DFT (PBEsol) predicts that rhombohedral Sc$_{3}$O [R$\bar{3}$c] has a formation energy of -1.54 eV/atom.
r2SCAN meta-GGA predicts that monoclinic AuSn$_{4}$P$_{2}$ [C2/m] has a formation energy of 0.00 eV/atom.
r2SCAN meta-GGA gives tetragonal Ca$_{2}$MgPd$_{4}$Al$_{3}$ [P$\bar{4}$m2] a formation energy of -0.77 eV/atom.
r2SCAN meta-GGA gives tetragonal Fe$_{3}$Pd$_{4}$Si [I4/mmm] (remark: not the ground state; doubtful: the run may have ended in a false, metastable or unconverged electronic or spin state) a formation energy of -0.15 eV/atom.
DFT (PBEsol) gives RbAlS2 [Immm] a formation energy of -1.29 eV/atom.
SevenNet-0 (machine-learned potential) predicts that cubic NaLi$_{3}$Nb$_{4}$O$_{12}$ [Im$\bar{3}$m] has a formation energy of -2.36 eV/atom.
rSCAN gives CsCl-type scandium antimonide a formation energy of -0.69 eV/atom. In the lab, ScSb (Fm-3m) shows a formation enthalpy of -224 kJ/mol, or -1.161 eV/atom (298 K, direct synthesis calorimetry).
SOGGA predicts that orthorhombic IrRh$_{2}$Fe$_{3}$Co$_{2}$ [Fmmm] (remark: doubtful: it includes the strain energy of another functional's geometry) has a formation energy of 0.03 eV/atom.
RPA@r²SCAN gives HfPdNiAl [F-43m] a formation energy of -0.67 eV/atom.
r2SCAN meta-GGA gives hexagonal MnWP$_{2}$ [P6$_{3}$/mmc] (remark: doubtful) a formation energy of -0.52 eV/atom.
r2SCAN meta-GGA gives monoclinic Bi$_{3}$SbS$_{3}$ [P2$_{1}$/m] a formation energy of -0.22 eV/atom.
r²SCAN+D3(BJ) predicts that trigonal Y$_{2}$H$_{2}$BrI$_{3}$ [P$\bar{3}$m1] (P-3m1 order with 5% unlike pairs) has a formation energy of -1.67 eV/atom.
DFT (PBEsol) gives orthorhombic CrPd$_{3}$As$_{2}$ [Ibam] a formation energy of -0.26 eV/atom.
PET-OMat-S (machine-learned potential) gives CeFe2Ga3 [P6/mmm] a formation energy of -0.27 eV/atom.
MACE-MPA-0+D3(BJ) (machine-learned potential) gives tetragonal strontium orthosilicate [I4/mmm] a formation energy of -3.10 eV/atom. Measurements on Sr2SiO4 (phase not stated) find a formation enthalpy of -2270.5 kJ/mol (298 K).
DFT (PBEsol) predicts that hexagonal Zr$_{2}$Sn [P6$_{3}$/mmc] has a formation energy of -0.56 eV/atom.